Calculated properties

HSE06 run on Ac₂SiSe (I4₁/amd, No. 141) finished: computed band gap = 0.00 eV
G0W0 with spin-orbit coupling run on NbCl₅ (niobium pentachloride) (C2/m, No. 12) finished: computed band gap = 4.19 eV; vs experiment: band gap = 2.7 eV
DD-r2SCANH with spin-orbit coupling run on CdHg₂MgSe₄ (I-42m, No. 121) finished: computed band gap = 1.21 eV
HSE06 run on SnGa₂BeAs₄ (I-4, No. 82) finished: computed band gap = 1.28 eV
HSE06 run on TaFeP (Pnma) finished: computed band gap = 0.00 eV
r2SCAN run on Ag3Sc2V3O12 (Ia-3d) finished: computed band gap = 2.41 eV
DD-r2SCANH with spin-orbit coupling run on Cd₂SF₂ (P4₂/nmc, No. 137) finished: computed band gap = 3.20 eV
rev-vdW-DF2 run on IrSiSe₃ (R-3, No. 148) finished: computed band gap = 0.58 eV
r2SCAN run on GdGe₃₉AsSe₃₂S₇ (P1, No. 1) finished: computed band gap = 1.24 eV
HSE06 run on Fe₂₄PoS₄₇ (Pm, No. 6) finished: computed band gap = 2.10 eV
revTPSS run on Ru₈TiSi₇ (Pm-3m, No. 221) finished: computed band gap = 0.00 eV
r2SCAN run on zincite (zinc(II) oxide) finished: computed band gap = 1.24 eV; vs experiment: band gap = 3.2 eV (bulk)
r2SCAN+rVV10 run on NaSbSe₂ (P2₁/c, No. 14) finished: computed band gap = 1.03 eV; vs experiment: NaSbSe2 (Fm-3m): band gap = 1.3 eV (298 K, approximate)
r2SCAN+rVV10 run on Mo₂Li₆Te₃Se₄ (P312, No. 149) finished: computed band gap = 0.57 eV
HSE06+D3 run on RhAs₁₁S₁₂Br₁₂ (P1, No. 1) finished: computed band gap = 2.24 eV
r2SCAN run on ZnCuLaBaSi₂ (P3m1, No. 156) finished: computed band gap = 0.00 eV
HSE06 run on ordered AlAs₀.₅P₀.₅ (P-4m2, No. 115) finished: computed band gap = 1.91 eV
HSE06 run on Ga₃Mg₂Ag₂NaS₈ (P2, No. 3) finished: computed band gap = 2.75 eV
r2SCAN run on Cu3AsSe2 (P-6m2) finished: computed band gap = 0.00 eV
HSE06 run on Y₃SiO₅N (Cmc2₁, No. 36) finished: computed band gap = 4.81 eV
HSE06 run on HfTe₅ (hafnium pentatelluride) (Cmcm, No. 63) finished: computed band gap = 0.00 eV; vs experiment: band gap = 0.03 eV (single crystal, Arrhenius fit of resistivity)
r2SCAN run on SbB3O6 (Cc) finished: computed band gap = 4.99 eV
HSE06 run on Zn₂CdMgTe₄ (I-42m, No. 121) finished: computed band gap = 2.24 eV
HSE06 run on Ta₄Cu₂NaO₁₂ (Immm, No. 71) finished: computed band gap = 0.49 eV